DFT results

| Compound | Space group | System | Method | Remark | Result | experiment |
|---|---|---|---|---|---|---|
| Ruddlesden-Popper Sr2SnO4 | I4/mmm | at 1.5 GPa | PET-MAD-S 1.6 (machine-learned potential) | - | volume 15 Å³ per atom | - |
| Ge2NbZr2 | P4/mbm, tetragonal | - | MS1 | doubtful: it includes the strain energy of another functional's geometry | formation energy -0.8 eV per atom | - |
| tetra-auricupride (AuCu) | - | -0.8% uniaxial strain parallel to [110] | DFT (PBEsol) | - | volume 14 Å³ per atom | unstrained AuCu (P4/mmm): volume = 14.39 Å³/atom (diffraction) |
| As5BGa2In2 | R3m, rhombohedral | - | MACE-MPA-0 (machine-learned potential) | - | elastic constant C44 20.55 GPa; Poisson's ratio (Hill average) 0.328; Vickers hardness (empirical estimate) 3.581 GPa; longitudinal speed of sound in a polycrystal 4.227 km/s; transverse speed of sound in a polycrystal 2.140 km/s; elastic Debye temperature 246.9 K | - |